Calculated properties

## cubic iron (Fe) (Fm-3m), under biaxial strain of +4.5% in the (110) plane
r2SCAN results
computed bandgap: 0.00 eV
measured: unstrained Fe (Im-3m): band gap = 0 eV (a metal, no gap)